First-principles data

Within PET-OMAD-S (machine-learned potential), VWGeSi3 (Amm2) is found to have a mean atomic volume of 13.4 Å³ per atom.
ReWO6 (No. 127) was studied in PBEsol, where its unit-cell parameter a equals 5.335 Å, its c-axis length equals 7.582 Å, its D_calc equals 7.173 g cm⁻³ and its average nearest-neighbor distance equals 1.888 Å.
FeBaC2O6 (No. 167) was studied in PBE+U, where its formation energy equals -2.24 eV per atom.
Lu (P63/mmc) was studied in PBEsol, where its electronic density of states near the Fermi level (within about 0.2 eV) equals 1.645 states/eV per atom and its average Fermi velocity equals 3.031 10⁵ m/s.
Within LDA, mitrofanovite Pt3Te4 is found to have an electronic density of states near the Fermi level (within about 0.2 eV) of 0.330 states/eV per atom.
delafossite CuInO2 (R-3m) (+1% biaxial strain in the (0001) plane) was studied in PBE (remark: doubtful), where its strain component in the direction normal to (0001) equals -0.595 %.
Si2GeSn (No. 187) (+2.4% biaxial strain in the (0001) plane) was studied in PBEsol, where its electronic density of states near the Fermi level (within about 0.2 eV) equals 0.138 states/eV per atom, its energy relative to the unstrained structure equals 12.65 meV per atom and its average in-plane normal stress (+ tensile, − compressive) equals 3.434 GPa.
Within PBEsol, CoAgAl2 (P4/mmm) (spins alternating (110) planes) is found to have a D_calc of 6.721 g cm⁻³ and an average nearest-neighbor distance of 2.543 Å.
Within RPBE, Ti8C5 (R-3m) (-1.2% biaxial strain in the (0001) plane) is found to have an electronic density of states near the Fermi level (within about 0.4 eV) of 0.506 states/eV per atom.
Within r2SCAN, SrLi2 (No. 227) is found to have a mean atomic volume of 33.3 Å³ per atom.
NaK2AsCl6 (No. 225) (at 1 GPa) was studied in GW (G0W0@PBE), where its calculated electronic band gap equals 4.91 eV.
SnHfSe2Te2 (No. 156) was studied in r2SCAN+rVV10, where its electronic density of states near the Fermi level (within about 0.2 eV) equals 0.145 states/eV per atom.
Within PBEsol, cubic K2TeBr6 (Fm-3m) is found to have a mean atomic volume of 33.3 Å³ per atom. In the lab, it shows a volume of 34.47 Å³/atom (diffraction).
Within PBE, MgPbSe2 (No. 187) (remark: doubtful) is found to have an electronic density of states near the Fermi level (within about 0.2 eV) of 0.195 states/eV per atom.
Within MACE-MPA-0 (machine-learned potential), ZnAg (No. 187) is found to have a compression modulus of 80 GPa.
Within PBE0@PBE, wurtzite lithium fluoride (No. 186) is found to have a calculated min. direct gap of 10.64 eV. When LiF (Fm-3m) is measured, the band gap is 13.6 eV (direct, at zone centre).
CoMnY (No. 74) was studied in PBEsol, where its mean atomic volume equals 15.2 Å³ per atom.
Ti2VHfO8 (No. 35) (-1% biaxial strain in the (100) plane) was studied in optB86b-vdW (remark: doubtful: the average over energy may be far from the value at the Fermi level itself, and can even change the other way), where its electronic density of states near the Fermi level (within about 0.4 eV) equals 0.282 states/eV per atom.
Within HSE06, Mg2GeZnO4 (No. 99) is found to have a calculated electronic band gap of 1.72 eV.
Within r2SCAN, Ba2CuCo2O5 (Immm) is found to have a largest atomic spin magnetic moment of 2.490 μ_B.
Within LDA, PtCu (P4/mmm) is found to have a formation energy of -0.11 eV per atom.
YAg2Te2F (No. 65) was studied in PBEsol, where its electronic density of states near the Fermi level (within about 0.2 eV) equals 0.224 states/eV per atom.
Within SCAN, α-manganese telluride (No. 194) (-3% biaxial strain in the (0001) plane) is found to have a largest atomic spin magnetic moment of 4.115 μ_B. Experiment gives unstrained MnTe (NiAs type, P63/mmc) an ordered moment of 5 μB (for Mn).
Ga3InO6 (No. 8) (-3% uniaxial strain along [001]) was studied in r2SCAN+rVV10, where its calculated electronic band gap equals 1.82 eV. When In0.5Ga1.5O3 (alloy, monoclinic beta-Ga2O3 type (dominant), C2/m) is measured, the band gap is 4.55 eV (film).